At the hybrid DFT (HSE06) level, LiAlSiGeO6 (space group P2) (+1% biaxial strain parallel to (010), zero out-of-plane strain) shows a mean NN distance of 1.705 Å, a smallest first-neighbour distance of lithium of 1.989 Å and a distance from Li to its farthest first-shell neighbor of 2.041 Å.
At the HSEsol level, Sr2HgGe (space group Pm-3m) shows a calculated bandgap energy of 0.00 eV.
At the hybrid DFT (HSE06) level, RbK2Cu3Bi2 (space group R-3m) shows an elastic stiffness coefficient c33 of 32.50 GPa, an elastic stiffness coefficient c44 of 13.23 GPa, a Poisson's ratio (Voigt–Reuss–Hill average) of 0.273, a polycrystalline longitudinal elastic wave velocity v_l of 2.457 km/s, a transverse sound velocity v_t of the polycrystalline aggregate of 1.374 km/s and a Debye characteristic temperature from elastic data of 144.7 K.
According to optPBE-vdW, Ge3As2Sb (space group C2/m) (+3% equibiaxial strain in (001)) has a mean atomic volume of 28.1 Å3/atom.
According to DFT (PBEsol), K2AlF6 (space group P-3m1) (external pressure of 15 GPa) has an elastic stiffness coefficient c33 of 141.0 GPa, an elastic stiffness coefficient c44 of 30.83 GPa, a Poisson's ratio (Voigt–Reuss–Hill average) of 0.371, a polycrystalline longitudinal elastic wave velocity v_l of 6.328 km/s, a transverse sound velocity v_t of the polycrystalline aggregate of 2.869 km/s and a Debye characteristic temperature from elastic data of 434.7 K.
At the DFT (PBEsol) level, W4ReMo3Sn4 (space group Amm2) (-1.5% equibiaxial strain in (100)) shows a density of states within about 0.4 eV of the Fermi energy of 0.424 states/eV per atom, an energy relative to the unstrained structure of 9.306 meV per atom and a mean in-plane normal stress in the tension-positive convention of -5.687 GPa.
At the WC level, La2Cu2O5 (space group Pbam) shows a density of states within about 0.4 eV of the Fermi energy of 0.246 states/eV per atom.
According to PET-OMat-S (machine-learned potential), Ga2Al4N5P (space group P3m1) has a bulk modulus B_0 of 151 GPa.
According to r2SCAN+D3(BJ), ReSSe (space group Pm) has an average Re-site bond length (6 nearest neighbors) of 2.466 Å.
At the DFT (r2SCAN) level, Cs2PuO2Br4 (space group C2/m) (remark: doubtful) shows an electron effective mass of 6.60 m₀.
At the DFT (PBEsol) level, PdIn (space group Pm-3m) shows an elastic stiffness coefficient c44 of 56.92 GPa, a Poisson's ratio (Voigt–Reuss–Hill average) of 0.387, a polycrystalline longitudinal elastic wave velocity v_l of 4.116 km/s, a transverse sound velocity v_t of the polycrystalline aggregate of 1.766 km/s and a Debye characteristic temperature from elastic data of 230.5 K.
At the PET-MAD-S 1.6 (machine-learned potential) level, Ag3Cu5 (space group Cm) shows a mean atomic volume of 13.9 Å3/atom.
At the DFT (PBEsol) level, InSeS (space group P2_1/c) shows a mean atomic volume of 25.4 Å3/atom.
According to HISS, YTiPt6 (space group P4/mmm) has a density of states within about 0.2 eV of the Fermi energy of 0.309 states/eV per atom.
At the DFT (PBEsol) level, CaCuFeGe2 (space group I-4m2) (-2.4% equibiaxial strain in (001)) (remark: not the ground state) shows a magnetic moment per atom of 0.40 μB/atom.
At the DFT (r2SCAN) level, Pd8Sn3 (space group C2/m) ([100] axis strained uniaxially by +3%) shows a lattice parameter a of 8.872 Å, a b of 3.963 Å, a unit-cell parameter c of 10.67 Å, a crystal density of 11.18 g/cc, a mean NN distance of 2.748 Å and a smallest first-neighbour distance of palladium of 2.720 Å.
At the TM level, L10 iron platinum shows a mean atomic volume of 13.5 Å3/atom. As measured, FePt (P4/mmm) has a volume of 13.80 Å³/atom (diffraction).
According to HSEsol, Cr3Fe (space group Pm-3n) (remark: doubtful; without LO-TO splitting) has a highest phonon wavenumber at q = 0 (without LO–TO splitting) of 319 cm⁻¹.
According to DFT (r2SCAN), Ca2Au2Cd3 (space group C2/m) (fixed Ca2Au2Ag3 cell) has a density of states within about 0.2 eV of the Fermi energy of 0.405 states/eV per atom.
At the hybrid DFT (HSE06) level, Pb2YNbO6 (space group C2/m) (+0.8% equibiaxial strain in (001)) shows a distance from Y to its farthest first-shell neighbor of 2.257 Å and a lattice strain perpendicular to the (001) planes of -0.899 %.
At the DFT (PBEsol) level, Ta2VWN4 (space group P3m1) (-2.4% equibiaxial strain in (0001)) shows a calculated bandgap energy of 0.00 eV.
According to vdW-DF, Pd4Ag5 (space group C2/m) has a mean atomic volume of 17.8 Å3/atom.
According to PET-OMat-S (machine-learned potential), W2CoPt9 (space group P4/mmm) has an elastic stiffness coefficient c44 of 113.7 GPa, a Poisson's ratio (Voigt–Reuss–Hill average) of 0.336, a polycrystalline longitudinal elastic wave velocity v_l of 4.243 km/s, a transverse sound velocity v_t of the polycrystalline aggregate of 2.111 km/s and a Debye characteristic temperature from elastic data of 284.1 K.
According to DFT (r2SCAN), Nb6AgPd3 (space group Amm2) has a mean atomic volume of 17.0 Å3/atom.
At the MACE-MPA-0 (machine-learned potential) level, TaPt2Al5 (space group I4/mmm) shows a formation energy per atom of -0.61 eV/atom.
According to hybrid DFT (HSE06), SrNiPdSi (space group P63mc) has a density of states within about 0.2 eV of the Fermi energy of 0.452 states/eV per atom.
At the PBEsol+D3(BJ) level, In2Si4O11 (space group P-1) shows a calculated bandgap energy of 2.30 eV.
At the DFT (r2SCAN) level, Ni8Mg (space group I4/mmm) shows an elastic stiffness coefficient c13 of 142.3 GPa, an elastic stiffness coefficient c33 of 254.7 GPa, an elastic stiffness coefficient c44 of 129.6 GPa, a highest spin magnetic moment among all atomic sites of 0.669 μ_B, a Poisson's ratio (Voigt–Reuss–Hill average) of 0.282 and a polycrystalline longitudinal elastic wave velocity v_l of 6.018 km/s.
According to DFT-LDA, IrAg2CuAl4 (space group P3m1) (+1.5% equibiaxial strain in (0001)) has a calculated bandgap energy of 0.00 eV.
At the DFT (PBEsol) level, Li2ZnSnS4 (space group Pc) shows a mean atomic volume of 21.2 Å3/atom.
According to rVV10, C18H12N6NiS4 (space group P-1) has a lowest zone-center optical phonon frequency (negative if imaginary) of 46.05 cm⁻¹.
At the DFT (PBEsol) level, Ga3AlN2As2 (space group Pm) (fixed Ga3AlN2P2 cell) shows a reflectance at 589 nm of 31.25 %, an index of refraction n for 589 nm light of 3.493, an optical constant k at λ = 589 nm of 0.371, an index of refraction n for 193 nm light of 1.787 and an optical constant k at λ = 193 nm of 2.526.